{"formula": "tetragonal SnPb3STe3", "sg": "P4/mmm", "case": "ε_biax = -0.5% in the (001) plane", "xc": "DFT-LDA", "strain energy Es [meV per atom]": 0.700, "average of the two in-plane principal stresses (tension taken as positive) [GPa]": -0.770}
{"formula": "La2NClI2", "sg": "P-4m2", "xc": "HSE", "calculated electronic band gap [eV]": 1.82}
{"formula": "Co3Pd", "sg": "C2/m", "case": "no spin", "xc": "GGA-PBEsol", "remark": "doubtful", "ΔE vs. the FM-initialized calculation [meV per Co atom]": 244.5}
{"formula": "orthorhombic VHfSiGe", "sg": "Pmm2", "xc": "GGA-PBE", "mean atomic volume [Å³ per atom]": 16.1}
{"formula": "tetragonal AlInPSb", "sg": "P-4m2", "case": "-1% [100] uniaxial strain", "xc": "SevenNet-l3i5 (machine-learned potential)", "remark": "without LO-TO splitting", "top zone-centre optical mode [1/cm]": 345}
{"formula": "L10 ZnPd", "case": "+0.8% [001] uniaxial strain", "xc": "GGA-PBEsol", "lattice parameter along the a axis [Å]": 2.842, "cell parameter along the c axis [Å]": 3.399, "density [g/cm3]": 10.39, "mean NN distance [Å]": 2.632, "smallest first-neighbour distance of palladium [Å]": 2.632, "distance from palladium to the furthest atom in its first coordination sphere [Å]": 2.842, "measured": "unstrained ZnPd (P4/mmm): a = 2.899, c = 3.346 Å (diffraction)"}
{"formula": "MnFePt6", "sg": "P4/mmm", "xc": "GGA-PBEsol", "mean atomic volume [Å³ per atom]": 14.5}
{"formula": "tetragonal zirconium titanate", "sg": "I-4m2", "case": "-3% [001] uniaxial strain", "xc": "GGA-PBE", "average transverse strain [%]": 0.948}
{"formula": "orthorhombic Pb2InLiO6", "sg": "Pmm2", "xc": "GGA-PBE", "remark": "doubtful", "DOS within ~0.2 eV of EF [states/eV per atom]": 0.031}
{"formula": "trigonal Al3As2Sb", "sg": "P3m1", "case": "+0.75% [0001] uniaxial strain", "xc": "PW91", "calculated electronic band gap [eV]": 0.63}
{"formula": "rutile magnesium fluoride", "case": "ε_biax = -1.2% in the (001) plane", "xc": "GGA-PBEsol", "lowest optical phonon frequency at Γ (imaginary shown as negative) [1/cm]": 74.61, "mean clamped-ion dielectric constant": 2.004, "polarization-averaged long-wavelength refractive index": 1.415, "linear birefringence (e-ray index minus o-ray index)": 0.014, "measured": "unstrained MgF2 (P42/mnm): size of the birefringence = 0.012 (single crystal, at 589.3 nm); unstrained MgF2 (rutile, P42/mnm): electronic permittivity = 1.9, refractive index = 1.378"}
{"formula": "In", "sg": "Im-3m", "case": "+1% uniaxial strain along [111]", "xc": "SevenNet-l3i5 (machine-learned potential)", "mean atomic volume [Å³ per atom]": 27.8, "measured": "unstrained In (I4/mmm): volume = 25.49 Å³/atom (diffraction)"}
{"formula": "orthorhombic Ga3PSb2", "sg": "Imm2", "xc": "HSEsol", "calculated electronic band gap [eV]": 0.83}
{"formula": "Sr3AsCl3", "sg": "Pm-3m", "xc": "RPBE+D3", "calculated electronic band gap [eV]": 1.95}
{"formula": "normal spinel magnesium indium oxide", "case": "pressure: 10 GPa", "xc": "GGA-PBEsol", "mean atomic volume [Å³ per atom]": 12.1}
{"formula": "MgZn3O4", "sg": "Amm2", "xc": "DFT-LDA", "harmonic mean of the directional hole effective masses [m_0]": 0.621}
{"formula": "tin selenide", "case": "atomically thin sheet, +1.2% equibiaxial in-plane strain", "xc": "DFT-LDA", "CBM depth below vacuum [eV]": 3.81}
{"formula": "trigonal GeSi2C3", "sg": "P3m1", "xc": "HSE", "calculated electronic band gap [eV]": 2.81}
{"formula": "Mo2SSe2Te", "sg": "P3m1", "case": "at 6 GPa", "xc": "PBE0", "calculated min. direct gap [eV]": 2.203}
{"formula": "tetragonal CoCu2SiO4", "sg": "I-42m", "xc": "GGA-PBE", "net spin moment [μ_B/atom]": 0.38}
{"formula": "orthorhombic NiPtGeSi", "sg": "Pmn21", "case": "(100) biaxial strain, ε∥ = +2.4%, ε⊥ = 0", "xc": "SCAN", "remark": "doubtful: the k-mesh, or the interpolation on it, may be too coarse", "DOS within ~0.2 eV of EF [states/eV per atom]": 0.325}
{"formula": "Zr2SSe3", "sg": "P-3m1", "case": "P-3m1 order with 12% unlike pairs", "xc": "vdW-DF-cx", "remark": "doubtful: it includes the strain energy of another functional's geometry", "ΔE relative to the P3m1 configuration [meV per atom]": -0.368}
{"formula": "MoSSe", "sg": "P-6m2", "case": "+5.4% shear strain between [1-100] and [11-20]", "xc": "DFT-LDA", "strain energy Es [meV per atom]": 13.91, "τ_shear [GPa]": 4.466}
{"formula": "orthorhombic VLaN2Br2", "sg": "Pmm2", "case": "lattice fixed to that of LaNbN2Br2", "xc": "PBE+D3(BJ)", "remark": "doubtful", "DOS within ~0.2 eV of EF [states/eV per atom]": 0.148}
{"formula": "Bi2ZnTe4", "case": "atomically thin sheet", "xc": "GGA-PBE", "mean NN distance [Å]": 3.004, "out-of-plane distance between the outermost atoms [Å]": 10.83, "lattice parameter along the a axis [Å]": 4.346, "mean distance d_avg of the 6 nearest atoms from the Zn site [Å]": 2.934}
{"formula": "trigonal AgRbI2", "sg": "P-3m1", "xc": "GGA-PBE", "lowest optical phonon frequency at Γ (imaginary shown as negative) [1/cm]": 32.11}
{"formula": "hexagonal ReW2TaSe8", "sg": "P-6m2", "xc": "PBE+D3(BJ)", "net spin moment [μ_B/atom]": 0.04}
{"formula": "TaWSSe3", "sg": "P3m1", "case": "-3% uniaxial strain along [11-20]", "xc": "PBE+D3(BJ)", "mean atomic volume [Å³ per atom]": 19.5}
{"formula": "R8 Ge", "sg": "R-3", "case": "+0.8% biaxial strain in the (0001) plane", "xc": "GGA-PBE", "remark": "doubtful: the average over energy may be far from the value at the Fermi level itself, and can even change the other way", "DOS within ~0.2 eV of EF [states/eV per atom]": 0.140}
{"formula": "Pd2Ni2SiGe3", "sg": "Pm", "xc": "SevenNet-0 (machine-learned potential)", "formation energy [eV atom⁻¹]": -0.43}
{"formula": "c-silicon", "xc": "GW (G₀W₀@LDA)", "calculated min. direct gap [eV]": 3.180, "measured": "smallest direct gap = 3.4 eV (300 K)"}
{"formula": "hexagonal CuCo3", "sg": "P-6m2", "xc": "GGA-PBEsol", "ωp ∥ c [eV]": 5.210, "⟨ρλ⟩ (orientational average) [10⁻¹⁶ Ω m²]": 7.032, "in-plane ρ0 × λ (⊥ c) [10⁻¹⁶ Ω m²]": 6.414, "ρλ along the c-axis [10⁻¹⁶ Ω m²]": 8.711}